DFT results

Ca$_4$RhAg$_3$ [R$\bar{3}$m]; r2SCAN; unit-cell parameter a: 5.113 Å; length of lattice vector c: 24.97 Å; D$_{calc}$: 5.172 g/cm^3; ⟨d$_{NN}$⟩: 3.031 Å; shortest interatomic distance: 2.972 Å
RhCuSe4 [P2/m], Zn substituting for Cu, 1 in 4; TASK; density of electronic states g(E) within roughly 0.4 eV on either side of the Fermi level: 0.253 states/eV per atom
Ti4C2SSe [P-6m2], (11-20) surface, 6.4 Å film; HSE06 (remark: doubtful: it includes the strain energy of another functional's geometry); surface energy σ: 2.19 J m-2
Cr$_2$AlB$_2$ [Cmmm]; MACE-MPA-0 (machine-learned potential); cell volume per atom: 9.5 Å^3/atom
CoRu$_3$GeSi$_3$ [R3]; r2SCAN; density of electronic states g(E) within roughly 0.4 eV on either side of the Fermi level: 0.416 states/eV per atom; spin polarization around the Fermi energy: 36.54 %; largest single-site spin moment (m$_{max}$): 1.087 Bohr magnetons
ordered Y$_2$NiSi$_{0.5}$Ge$_{1.5}$ [Cm]; HSE06 (remark: doubtful: it includes the strain energy of another functional's geometry); formation energy per atom: -0.91 eV atom⁻¹
TiTaNb2N4 [P4mm]; PBEsol; lowest zone-centre optic mode frequency (negative when imaginary): 96.04 cm-1
D88 Zr$_5$Si$_3$, Ga on the Si site ($\mathrm{Ga_{Si}}$), 1 out of 12; r2SCAN; unit-cell parameter a: 8.004 Å; length of lattice vector c: 5.584 Å; average bond length at the dopant site (11 nearest neighbors): 2.953 Å; volume change per atom: 0.448 %
Cu$_6$SnWSe$_8$ [F$\bar{4}$3m], Mn on the Cu site ($\mathrm{Mn_{Cu}}$), 1 out of 24; r²SCAN+rVV10; net spin magnetisation per cell: 4 Bohr magnetons; largest single-site spin moment (m$_{max}$): 3.987 Bohr magnetons
L12 TiPd3 [Pm-3m], Nb substituting for Ti, 1 in 8; HSE12s (remark: doubtful); density of electronic states g(E) within roughly 0.4 eV on either side of the Fermi level: 0.652 states/eV per atom
NbRu$_3$ [P6$_3$/mmc], (0001) surface plane, d$_{slab}$ = 8.7 Å; rVV10 (remark: doubtful: it includes the strain energy of another functional's geometry); surface energy σ: 2.35 J m-2
Zn3V2O8 [Cmce]; optB86b-vdW+U; calculated largest gap near E$_F$: 3.300 eV; calculated E$_{LUMO}$ − E$_{HOMO}$: 3.300 eV [experimental value: band gap 2.96 eV (powder, UV-vis absorption edge with integrating sphere)]
Co4Fe4PdPt3Ni4 [C2/m]; PET-OMat-S (machine-learned potential); bulk modulus K: 166 GPa
In3BAs2Sb2 [Cm], (010) surface, 4.2 Å film; r2SCAN; surface energy σ: 0.39 J m-2
HfSbSe$_4$ [C2/m]; optB88-vdW; bulk modulus K: 32 GPa
ordered W$_{0.4}$Mo$_{0.6}$Se$_2$ [Cm]; PET-OMAD-S+D3(BJ) (machine-learned potential); G$_{VRH}$: 46.68 GPa; Young's modulus (Voigt–Reuss–Hill average): 115.3 GPa; ν (Hill average): 0.235
1T-HfS$_2$ [P$\bar{3}$m1], Ni on the Hf site ($\mathrm{Ni_{Hf}}$), 1 out of 9; rVV10; calculated E$_{LUMO}$ − E$_{HOMO}$: 0.251 eV
Ti$_2$ZrMoC$_4$ [R3m], neutral C vacancy ($\mathrm{V_{C}}$) (next to 3 Mo and 3 Zr), periodic cell with 32 atoms; v2-sregTM (remark: doubtful: the average over energy may be far from the value at the Fermi level itself, and can even change the other way); density of electronic states g(E) within roughly 0.4 eV on either side of the Fermi level: 0.283 states/eV per atom
zircon ScVO$_4$, Te on the Sc site ($\mathrm{Te_{Sc}}$), 1 out of 8; HSE06; unit-cell parameter a: 6.796 Å; length of lattice vector c: 6.178 Å; average bond length at the dopant site (8 nearest neighbors): 2.318 Å; volume change per atom: 1.942 %
phi-AgIn$_2$ [I4/mcm], Lu on the In site ($\mathrm{Lu_{In}}$), 1 out of 16; HSE06 (remark: doubtful: it includes the strain energy of another functional's geometry); substitutional energy: -0.92 eV
YRu$_6$As$_4$ [P$\bar{6}$m2], Si on the As site ($\mathrm{Si_{As}}$) (9-fold site), 1 out of 12; HSE06; density of electronic states g(E) within roughly 0.4 eV on either side of the Fermi level: 0.358 states/eV per atom
InBiO$_2$ [P6$_3$/mmc], (10$\bar{1}$0) surface plane, d$_{slab}$ = 5.8 Å; HSE06 (remark: doubtful); density of electronic states g(E) within roughly 0.2 eV on either side of the Fermi level: 0.171 states/eV per atom
FeCu$_2$Al$_4$ [I4/mmm], (101) surface plane, d$_{slab}$ = 11.5 Å; r²SCAN+rVV10; density of electronic states g(E) within roughly 0.2 eV on either side of the Fermi level: 0.431 states/eV per atom
Mg$_2$Pt$_4$Pd$_2$B [I4/mmm], (101) surface plane, d$_{slab}$ = 18.6 Å; r²SCAN+rVV10; calculated band gap E$_g$: 0.00 eV